## BaSrZr2O6 [Cmmm]
PBEsol results
formation energy from the elements: -3.36 eV atom⁻¹

## zinc-blende Si0.5Ge0.5 [No. 216], (001) plane strained biaxially by +1.5%
PBE results
remark: without LO-TO splitting
ω_max(Γ): 392 cm⁻¹
measured: Si0.5Ge0.5 (diamond-type random alloy, Fd-3m): highest zone-centre phonon 490 cm⁻¹ (film, 300 K, Raman scattering)

## C3 Hf1 Mo1 Ta1 [No. 15]
optB88-vdW results
near-Fermi-level density of states (DOS, window half-width ≈ 0.4 eV): 0.404 states/eV per atom

## O4 V1 W1 [No. 65], (010) plane strained biaxially by +1%
MACE-MPA-0 (machine-learned potential) results
remark: doubtful: it relaxed to a cell whose proportions differ from the given one's by over 8%
average volume per atom: 11.7 Å³ per atom

## Sc2Ge2Te5 [P-3m1], +3% biaxial strain in the (0001) plane
rev-vdW-DF2 results
average volume per atom: 29.6 Å³ per atom

## Be2 Nb1 Si2 Y1 [No. 164], (0001) plane strained biaxially by +2%
PBE results
average volume per atom: 15.4 Å³ per atom

## EuPbTi2O6 [P4/mmm]
MACE-MPA-0 (machine-learned potential) results
c44: 97.21 GPa

## Cl6 V1 Zr1 [No. 225]
PBE results
remark: not the ground state
total magnetic moment per atom: 0.38 μB/atom

## Ag1 Ta3 [No. 223]
PBEsol results
mass density: 15.52 g cm⁻³
average nearest-neighbour interatomic distance: 2.668 Å
lattice parameter along the a axis: 5.183 Å
mean bond length between the Ag site and its 12 nearest neighbours: 2.898 Å

## NbSeF2 [P4/mmm]
SevenNet-l3i5 (machine-learned potential) results
remark: without LO-TO splitting
ω_max(Γ): 474 cm⁻¹

## ordered Ba0.5Sr0.5As2O6 [No. 10]
HSE06@PBE results
calculated E_g (direct): 4.986 eV

## Co1 Cu1 Ni2 [No. 160], +2.4% uniaxial deformation along [11-20]
PBE results
total magnetic moment per atom: 0.68 μB/atom

## GeSiO4 [Cmmm], -2% uniaxial strain along [001]
GW (G0W0@PBE) results
calculated E_g (direct): 5.631 eV

## ordered Cd0.25Hg0.25Zn0.5Te [No. 160]
vdW-DF-C09 results
remark: doubtful: it includes the strain energy of another functional's geometry
formation energy from the elements: -0.22 eV atom⁻¹

## ordered Cd0.5Hg0.5S0.5Te0.5 [No. 156], -1.5% biaxial strain parallel to (0001), zero out-of-plane strain
PBEsol results
lowest zone-centre optic mode frequency (negative when imaginary): 16.88 cm⁻¹

## W2Re [Fmmm]
LDA results
near-Fermi-level density of states (DOS, window half-width ≈ 0.2 eV): 0.771 states/eV per atom
average Fermi velocity: 6.769 10⁵ m/s

## ordered In0.5Al0.5GaSe3 [No. 8]
PBEsol results
average volume per atom: 23.3 Å³ per atom

## B2 N1 P1 [No. 38]
HSEsol results
calculated band gap: 1.78 eV

## AuGaO2 [P4mm]
WC results
near-Fermi-level density of states (DOS, window half-width ≈ 0.2 eV): 0.402 states/eV per atom

## Cs2 Se5 [No. 19]
PBE results
remark: doubtful: the k-points may have missed a band edge, or a crossing of bands
electron effective mass: 1.19 m0

## Cu1 In1 O1 [No. 67], under 10 GPa
PBEsol results
near-Fermi-level density of states (DOS, window half-width ≈ 0.2 eV): 0.156 states/eV per atom

## Ge1 Pb1 S1 Te1 [No. 160]
PBEsol results
bulk modulus: 42 GPa

## Te1 Ti1 [No. 225]
PBEsol results
remark: not the ground state
calculated band gap: 0.00 eV

## Hf1 Li2 O3 [No. 12], (001) plane strained biaxially by +3%
LDA results
static k value: 22.9